Compound	Symmetry	Case	Method	Remark	Result	observed
xenotime yttrium phosphate	-	-	PET-OMAD-S (machine-learned potential)	-	stiffness matrix element C44 72.06 GPa; Hill-averaged Poisson ratio 0.301; longitudinal wave speed c_L in a polycrystal 7.327 km s⁻¹; polycrystalline transverse sound velocity 3.906 km s⁻¹; Debye temperature from elastic constants 569.3 K	-
In₃STe₂	P3̄m1, #164	-	PET-OMAD-S (machine-learned potential)	-	stiffness matrix element C44 20.44 GPa; Hill-averaged Poisson ratio 0.347; longitudinal wave speed c_L in a polycrystal 3.335 km s⁻¹; polycrystalline transverse sound velocity 1.614 km s⁻¹; Debye temperature from elastic constants 180.9 K	-
K2PdF4	P4/mmm	-	PET-MAD-S 1.6 (machine-learned potential)	-	stiffness matrix element C44 11.84 GPa; Hill-averaged Poisson ratio 0.274; longitudinal wave speed c_L in a polycrystal 3.559 km s⁻¹; polycrystalline transverse sound velocity 1.986 km s⁻¹; Debye temperature from elastic constants 250.8 K	-
GaBP₂	R3m, #160	-	PET-MAD-S 1.6+D3(BJ) (machine-learned potential)	-	stiffness matrix element C44 76.38 GPa; Hill-averaged Poisson ratio 0.209; empirical-model Hv 12.47 GPa; longitudinal wave speed c_L in a polycrystal 7.677 km s⁻¹; polycrystalline transverse sound velocity 4.654 km s⁻¹; Debye temperature from elastic constants 613.9 K	-
zircon-type scandium phosphate	-	-	PET-OMAD-S (machine-learned potential)	-	stiffness matrix element C44 96.16 GPa; Hill-averaged Poisson ratio 0.275; longitudinal wave speed c_L in a polycrystal 8.528 km s⁻¹; polycrystalline transverse sound velocity 4.753 km s⁻¹; Debye temperature from elastic constants 720.4 K	-
RuCoSi₂	P4/mmm, #123	-	PET-OMAD-S (machine-learned potential)	-	stiffness matrix element C44 94.28 GPa; Hill-averaged Poisson ratio 0.321; longitudinal wave speed c_L in a polycrystal 6.863 km s⁻¹; polycrystalline transverse sound velocity 3.526 km s⁻¹; Debye temperature from elastic constants 522.8 K	-
NbRuNiSi₂	I4̄m2, #119	-	PET-OMAD-S (machine-learned potential)	-	stiffness matrix element C44 63.56 GPa; Hill-averaged Poisson ratio 0.345; longitudinal wave speed c_L in a polycrystal 6.292 km s⁻¹; polycrystalline transverse sound velocity 3.062 km s⁻¹; Debye temperature from elastic constants 428.6 K	-
ordered Cd₀.₅Hg₀.₅S₀.₅Se₀.₅	P3m1, #156	-	WC	-	stiffness matrix element C44 10.64 GPa; Hill-averaged Poisson ratio 0.401; longitudinal wave speed c_L in a polycrystal 3.398 km s⁻¹; polycrystalline transverse sound velocity 1.384 km s⁻¹; Debye temperature from elastic constants 155.5 K	-
AuGaPAs	P3m1, #156	-	SevenNet-0 (machine-learned potential)	doubtful: it relaxed to a cell whose proportions differ from the given one's by over 8%	stiffness matrix element C44 11.63 GPa; Hill-averaged Poisson ratio 0.410; longitudinal wave speed c_L in a polycrystal 3.705 km s⁻¹; polycrystalline transverse sound velocity 1.444 km s⁻¹; Debye temperature from elastic constants 171.8 K	-
CdMgSe2	R3m	-	PET-OMAD-S (machine-learned potential)	-	stiffness matrix element C44 11.75 GPa; Hill-averaged Poisson ratio 0.377; longitudinal wave speed c_L in a polycrystal 3.853 km s⁻¹; polycrystalline transverse sound velocity 1.712 km s⁻¹; Debye temperature from elastic constants 191.4 K	-
B2 ruthenium aluminide	Pm3̄m, #221	-	DFT (PBE)	-	stiffness matrix element C44 126.8 GPa; Hill-averaged Poisson ratio 0.276; longitudinal wave speed c_L in a polycrystal 6.656 km s⁻¹; polycrystalline transverse sound velocity 3.702 km s⁻¹; Debye temperature from elastic constants 514.9 K	Poisson's ratio 0.28 (polycrystal, experimental column of Table 8)
Ta₃Ru₂W	P4/mmm, #123	-	MACE-MPA-0 (machine-learned potential)	-	stiffness matrix element C44 83.66 GPa; Hill-averaged Poisson ratio 0.354; longitudinal wave speed c_L in a polycrystal 4.786 km s⁻¹; polycrystalline transverse sound velocity 2.276 km s⁻¹; Debye temperature from elastic constants 300.0 K	-
chalcopyrite cadmium tin arsenide	I4̄2d, #122	-	PET-OMAD-S (machine-learned potential)	-	stiffness matrix element C44 33.04 GPa; Hill-averaged Poisson ratio 0.302; longitudinal wave speed c_L in a polycrystal 3.918 km s⁻¹; polycrystalline transverse sound velocity 2.086 km s⁻¹; Debye temperature from elastic constants 228.5 K	transverse speed of sound 2.06 km/s, Debye temperature 223 K (from elastic constants)
B2 ZrRu	Pm3̄m, #221	-	DFT (LDA)	-	stiffness matrix element C44 72.43 GPa; Hill-averaged Poisson ratio 0.317; longitudinal wave speed c_L in a polycrystal 5.900 km s⁻¹; polycrystalline transverse sound velocity 3.052 km s⁻¹; Debye temperature from elastic constants 398.5 K	-
BeHgS2	P-4m2	-	PET-OMAD-S (machine-learned potential)	-	stiffness matrix element C44 40.43 GPa; Hill-averaged Poisson ratio 0.316; longitudinal wave speed c_L in a polycrystal 4.400 km s⁻¹; polycrystalline transverse sound velocity 2.281 km s⁻¹; Debye temperature from elastic constants 284.9 K	-
zirconium silicate	I4₁/amd, #141	-	PET-OMAD-S (machine-learned potential)	-	stiffness matrix element C44 101.4 GPa; highest zone-center phonon frequency of the computed cell 985.5 cm-1; Hill-averaged Poisson ratio 0.297; longitudinal wave speed c_L in a polycrystal 8.603 km s⁻¹; polycrystalline transverse sound velocity 4.622 km s⁻¹; Debye temperature from elastic constants 692.9 K	C44 113.3 GPa (zircon), Poisson's ratio 0.25 (zircon, 298 K), longitudinal speed of sound 8.935 km/s (zircon, single crystal, 298 K, Hill average from single-crystal elastic constants, ultrasonic pulse), transverse speed of sound 4.828 km/s (zircon, single crystal, 298 K, Hill average from single-crystal elastic constants, ultrasonic pulse), Debye temperature 725 K (zircon, derived from elastic constants)
4H-germanium	-	started as P63/mmc	PET-OMAD-S (machine-learned potential)	-	stiffness matrix element C44 36.48 GPa; ΔE relative to the 2H diamond structure -2.37 meV per atom; Hill-averaged Poisson ratio 0.232; empirical-model Hv 6.141 GPa; longitudinal wave speed c_L in a polycrystal 4.693 km s⁻¹; polycrystalline transverse sound velocity 2.772 km s⁻¹	Ge (Fd-3m): microindentation hardness 7.8 GPa, longitudinal speed of sound 5.41 km/s; Ge (cubic, Fd-3m): transverse speed of sound 3.207 km/s (0 K); Ge (diamond cubic, Fd-3m): Poisson's ratio 0.278 (125 to 375 K)
ordered Hf₀.₅Ti₀.₅N	R3m, #160	-	PET-MAD-S 1.6 (machine-learned potential)	-	stiffness matrix element C44 72.34 GPa; Hill-averaged Poisson ratio 0.320; longitudinal wave speed c_L in a polycrystal 6.040 km s⁻¹; polycrystalline transverse sound velocity 3.111 km s⁻¹; Debye temperature from elastic constants 437.6 K	-
Mg₃TiB₈	P6/mmm, #191	-	PET-OMAD-S (machine-learned potential)	-	stiffness matrix element C44 110.0 GPa; highest zone-center phonon frequency of the computed cell 808.7 cm-1; mixing enthalpy with respect to P6/mmm MgB₂ and P6/mmm TiB₂ 48.96 meV per atom; Hill-averaged Poisson ratio 0.165; longitudinal wave speed c_L in a polycrystal 10.94 km s⁻¹; polycrystalline transverse sound velocity 6.931 km s⁻¹	-
TaNbSi	P3m1, #156	-	MACE-MPA-0 (machine-learned potential)	-	stiffness matrix element C44 44.00 GPa; Hill-averaged Poisson ratio 0.416; longitudinal wave speed c_L in a polycrystal 4.369 km s⁻¹; polycrystalline transverse sound velocity 1.659 km s⁻¹; Debye temperature from elastic constants 217.0 K	-
AgCuAl	F4̄3m, #216	-	DFT (PBEsol)	-	stiffness matrix element C44 7.72 GPa; orientationally averaged unscreened plasma frequency 9.200 eV; direction-averaged ρλ 6.952 10⁻¹⁶ Ω m²; Hill-averaged Poisson ratio 0.456; longitudinal wave speed c_L in a polycrystal 4.125 km s⁻¹; polycrystalline transverse sound velocity 1.171 km s⁻¹	-
bcc tungsten	-	-	DFT (PBE)	-	stiffness matrix element C44 143.8 GPa; Hill-averaged Poisson ratio 0.290; longitudinal wave speed c_L in a polycrystal 5.165 km s⁻¹; polycrystalline transverse sound velocity 2.809 km s⁻¹; Debye temperature from elastic constants 369.1 K	C44 160.83 GPa (cubic, single crystal, 297 K), Poisson's ratio 0.288 (bcc alpha-W, surface Brillouin spectroscopy), longitudinal speed of sound 5221 m/s, or 5.221 km/s (293 K), transverse speed of sound 2.89 km/s (polycrystal, 295 K), Debye temperature 315 K (average value)
SnGe₄Si	I4̄m2, #119	-	PET-OMAD-S (machine-learned potential)	-	stiffness matrix element C44 39.51 GPa; Hill-averaged Poisson ratio 0.276; empirical-model Hv 4.852 GPa; longitudinal wave speed c_L in a polycrystal 4.544 km s⁻¹; polycrystalline transverse sound velocity 2.526 km s⁻¹; Debye temperature from elastic constants 290.2 K	-
LaAg	Pm3̄m, #221	-	DFT (PBEsol)	-	stiffness matrix element C44 23.93 GPa; Hill-averaged Poisson ratio 0.389; longitudinal wave speed c_L in a polycrystal 3.156 km s⁻¹; polycrystalline transverse sound velocity 1.347 km s⁻¹; Debye temperature from elastic constants 152.2 K	C44 20.9 GPa (270 K, elastic constant measurement), Debye temperature 125 K (cubic, calorimetric)